First-principles data

When Sr2MgH6 (P-3m1) is calculated with r2SCAN, the formation energy is -0.54 eV/atom.
When orthorhombic CuPRb2 (Cmcm, No. 63) is calculated with PBEsol, the formation energy is -0.28 eV/atom.
We ran PET-OMat-S (machine-learned potential) on tetragonal ordered NbAl0.5Ga0.5 (I-4m2, No. 119) (1 + 1 superlattice) and found that its formation energy is -0.28 eV/atom.
When tetragonal MoNi3Pd4 (P-4m2, No. 115) is calculated with PBEsol, the formation energy is 0.01 eV/atom.
When Pd5Sn (Cmmm) is calculated with PBEsol, the formation energy is -0.37 eV/atom.
When orthorhombic Hf2RuTa2W (Pmm2, No. 25) (2 + 2 superlattice) is calculated with MACE-MPA-0 (machine-learned potential), the formation energy is -0.18 eV/atom.
When ScPtPdZn (I-4m2) is calculated with LDA (remark: doubtful: it includes the strain energy of another functional's geometry), the formation energy is -0.90 eV/atom.
We ran r2SCAN on tetragonal Cu2Ir4TiZr (P4/mmm, No. 123) (1 + 1 superlattice) and found that its formation energy is -0.59 eV/atom.
We ran r2SCAN+rVV10 on rhombohedral IrNiSi3V (R3m, No. 160) and found that its formation energy is -0.49 eV/atom.
We ran r2SCAN on monoclinic AlInK2Sb2 (P21/m, No. 11) (4 + 4 superlattice) and found that its formation energy is -0.46 eV/atom.
When orthorhombic Al2BPSb2 (Imm2, No. 44) is calculated with HSE06 (remark: doubtful: it includes the strain energy of another functional's geometry), the formation energy is 0.00 eV/atom.
We ran PET-OMAD-S (machine-learned potential) on LaAgIn3 (I4mm) and found that its formation energy is -0.36 eV/atom.
When triclinic Co2FeMn4Pd4Pt (P1, No. 1) (4 + 4 superlattice) is calculated with MACE-MPA-0 (machine-learned potential), the formation energy is -0.02 eV/atom.
When IrGe (P63/mmc) is calculated with r2SCAN, the formation energy is -0.30 eV/atom. In the lab, IrGe (Pnma) shows a formation enthalpy of -66.21 kJ/mol (direct synthesis calorimetry).
When a nanosheet of CaClSTl is calculated with SCAN+rVV10, the formation energy is -1.76 eV/atom.
When tetragonal AgCdRbSe2 (I-4m2, No. 119) is calculated with MACE-MPA-0+D3(BJ) (machine-learned potential), the formation energy is -0.68 eV/atom.
We ran HSE06 on cubic AgPdY2 (Fm-3m, No. 225) (remark: doubtful: it includes the strain energy of another functional's geometry) and found that its formation energy is -0.68 eV/atom.
We ran r2SCAN on tetragonal Au2HfNi2Si4Zr (P-4m2, No. 115) (2 + 2 superlattice) and found that its formation energy is -0.49 eV/atom.
We ran r2SCAN on hexagonal AlB2 (P6/mmm, No. 191) and found that its formation energy is -0.05 eV/atom. In the lab, AlB2 (P6/mmm) shows a formation enthalpy of -16 kcal/mol (298 K).
We ran r2SCAN on orthorhombic BCr (Cmcm, No. 63) and found that its formation energy is -0.39 eV/atom. When it is measured, the formation enthalpy is -75.3 kJ/mol (298.15 K).
When monoclinic ordered Ti3Te0.5S0.5 (C2/m, No. 12) (2 + 2 superlattice) is calculated with r2SCAN+SOC, the formation energy is -0.63 eV/atom.
When NbTaAl (P63/mmc) is calculated with SevenNet-0 (machine-learned potential), the formation energy is -0.23 eV/atom.
We ran RPA@PBEsol on trigonal FeNi2 (P-3m1, No. 164) (remark: doubtful: it includes the strain energy of another functional's geometry) and found that its formation energy is -0.01 eV/atom.
When MoPt2-type Pt2V is calculated with vdW-DF-cx (remark: doubtful: it includes the strain energy of another functional's geometry), the formation energy is -0.57 eV/atom. In experiments on it, the formation enthalpy is -111.6 kJ/mol (direct synthesis calorimetry at 1473 K).